According to DFT (PBEsol), the (100) surface plane of In2Te5 (I4/m, No. 87) (4.0 Å thick film) has a mean distance to the closest neighbouring atom of 2.823 angstrom, a z_max − z_min of the slab's atomic positions of 2.997 angstrom and a shortest interatomic contact of 2.785 angstrom. At the DFT-LDA level, the (110) surface plane of As2GeMg (I-42d, No. 122) (6.3 Å thick film) shows an ionization energy of 5.18 eV. According to PET-OMat-S (machine-learned potential), AgAlRhRu (F-43m, No. 216) has a B_0 of 175 GPa. At the DFT (PBE) level, Na6SbPS8 (P-4) shows a hole effective mass m_h* harmonically averaged over directions of 1.197 m0, a Hill shear modulus of 10.61 GPa, a Hill Young's modulus E_H of 27.45 GPa, a maximum zone-centre phonon frequency ω_max of the modelled cell of 511.8 cm-1, a ΔH_mix relative to Na3PS4 (P-421c) and Na3SbS4 (P-421c) of 6.396 meV atom⁻¹ and a Poisson's ratio (Hill) of 0.294. According to DFT (PBE), the (100) surface plane of Al8Co3 (C2/m, No. 12) (4.0 Å thick film) has a work function φ of 4.36 eV. According to DFT (PBEsol), GeN4SiSn (Pm, No. 6) has a Hill shear modulus of 63.06 GPa, a Hill Young's modulus E_H of 164.8 GPa, a maximum zone-centre phonon frequency ω_max of the modelled cell of 969.7 cm-1, a ΔH_mix relative to SnGe2N4 (Pm) and SnSi2N4 (Pm) of -18.16 meV atom⁻¹, a Poisson's ratio (Hill) of 0.307 and an estimated Vickers hardness (empirical correlation) of 9.523 GPa. At the r2SCAN meta-GGA level, the (11-20) surface plane of L11 AgSbTe2 (8.7 Å thick film) shows a calculated E_g of 0.41 eV. In experiments on bulk AgSbTe2 (Fm-3m), the band gap is 0.01 eV (very narrow gap, indirect). According to DFT (PBEsol), vanadium at the Mo position (site 2 of 2) in beta′-MoO3 (P2_1/c, No. 14) (1 in every 8 substituted) has a length of lattice vector a of 7.301 angstrom, a length of lattice vector b of 7.575 angstrom, a unit-cell edge length c of 10.72 angstrom, an average distance from the dopant site to its 6 nearest neighbors of 1.910 angstrom and a ΔV_atom/V_atom of -0.699 %. According to WC, a (010) surface slab of Cu5Ni (around 11 angstroms thick, outermost copper swapped out for iron) has a density of states N(E) averaged over approximately E_F ± 0.2 eV of 0.826 states/eV per atom, a DOS spin polarization near E_F of -53.04 % and a largest on-site spin moment of 2.779 Bohr magnetons. According to PBE+U, Cu at the Mn position (CuMn) in cubic perovskite F3KMn (25% Cu-doped) (remark: not the ground state) has a total magnetization of the cell of 14 Bohr magnetons and a largest on-site spin moment of 4.390 Bohr magnetons. According to PW91, the (100) surface plane of P2W (C2/m, No. 12) (14.8 Å thick film) (remark: doubtful: it includes the strain energy of another functional's geometry) has a surface energy per unit area of 1.55 J/m^2. According to DFT (PBE), the (110) surface of zinc-blende InAs (F-43m) (4.3 Å film) has a surface energy per unit area of 0.39 J/m^2. In the lab, it shows a surface energy of 0.43 J/m² (single crystal, (110) face, indentation). At the DFT (PBEsol) level, C2Ga13 (R-3m, No. 166) shows a V/N of 19.9 Å3/atom. According to DFT (PBEsol), Nb at the Ti position (NbTi) in Ba2O6TiZr (Fm-3m, No. 225) (1 in every 4 substituted) (remark: doubtful) has a total magnetization of the cell of 0.294 Bohr magnetons and a largest on-site spin moment of 0.050 Bohr magnetons. According to PET-OMat-S+D3(BJ) (machine-learned potential), Ga4S2SeTe (P3m1, No. 156) has a Hill shear modulus of 19.45 GPa, a Hill Young's modulus E_H of 48.17 GPa, a maximum zone-centre phonon frequency ω_max of the modelled cell of 323.0 cm-1, a ΔH_mix relative to Ga2SeS (P-6m2) and Ga2TeS (P-6m2) of 8.408 meV atom⁻¹ and a Poisson's ratio (Hill) of 0.238. At the PBE0@PBE level, a (11-20) film of LiGaS2 (about 8 Å thick (on the ordered crystal's own axes), with Te for the outermost S) shows a calculated lowest direct bandgap of 3.395 eV. At the DFT (PBE) level, a (100) surface slab of AlGaLa (about 13 Å thick, orientation given in the ordered crystal's axes, with zinc in place of the outermost aluminum) shows a work function φ of 3.12 eV. At the r2SCAN+SOC level, the (110) surface plane of Al2OsRh (Fm-3m, No. 225) (8.4 Å thick film) shows a density of states N(E) averaged over approximately E_F ± 0.2 eV of 0.491 states/eV per atom. According to PBEsol+D3, the (11-20) surface plane of AlAs2In2P (P3m1, No. 156) (6.3 Å thick film) (remark: doubtful: it includes the strain energy of another functional's geometry) has a surface energy per unit area of 0.85 J/m^2. At the r2SCAN meta-GGA level, O2Ti (P6_222, No. 180) shows a V/N of 19.8 Å3/atom. As measured, O2Ti (P42/mnm) has a volume of 10.38 Å³/atom (diffraction). At the DFT (PBEsol) level, Hf at the Y position (HfY) in NbO4Y (P2_1, No. 4) (1 in every 4 substituted) (remark: doubtful: the moment doesn't fit the electron count, so bands are partly filled on this k-mesh) shows a total magnetization of the cell of 0.583 Bohr magnetons and a largest on-site spin moment of 0.072 Bohr magnetons. According to SevenNet-0 (machine-learned potential), neutral Mg on the Cd site (MgCd) in a sheet of ordered Mg0.5Cd0.5I2 (36-atom host supercell, chemical potentials taken from the elemental phases) has a formation energy of -1.38 eV. According to revTPSS, CuNiZn2S8 (P-1) has a density of states N(E) averaged over approximately E_F ± 0.4 eV of 0.392 states/eV per atom. At the DFT-LDA level, neutral Ge on the Mg site (GeMg) in cubic GeMg2 (Ge-rich case, periodic cell with 24 atoms) (remark: doubtful: it includes the strain energy of another functional's geometry) shows a formation energy of 0.74 eV. According to r2SCAN meta-GGA, ordered W0.5Mo0.5 (Cmmm, No. 65) (remark: doubtful: it includes the strain energy of another functional's geometry) has a heat of formation of 0.01 eV per atom. According to GFN1-xTB (tight binding), hexagonal-diamond Ge has a V/N of 24.3 Å3/atom. In experiments on Ge (Fd-3m), the volume is 22.64 Å³/atom (298 K, diffraction). According to DFT (PBE), the (001) surface of TaP4 (C2/c) (8.3 Å film) has a density of states N(E) averaged over approximately E_F ± 0.2 eV of 0.444 states/eV per atom. According to DFT-LDA, the (100) surface plane of As2Ru2Sr (I4/mmm, No. 139) (8.3 Å thick film) has a work function φ of 4.28 eV. At the DFT (PBE) level, Sb at the Hf position (SbHf) in ordered Hf0.5Ti0.5S2 (P-3m1, No. 164) (25% Sb-doped) (remark: doubtful: the moment doesn't fit the electron count, so bands are partly filled on this k-mesh) shows a calculated gap between the highest occupied and lowest unoccupied levels of 0.000 eV. At the DFT (PBE) level, N3NbTiZr (Imm2, No. 44) shows a density of states N(E) averaged over approximately E_F ± 0.2 eV of 0.404 states/eV per atom. According to rev-vdW-DF2, N substituting for C (site 3 of 4) in Sn2Si3C4Ge (Cm) (1 in 12) (remark: doubtful: it includes the strain energy of another functional's geometry) has a substitutional energy of -0.17 eV. According to r2SCAN meta-GGA, the (11-20) surface plane of CuPt-ordered InAs0.5Sb0.5 (4.5 Å thick film) has a surface energy per unit area of 0.39 J/m^2.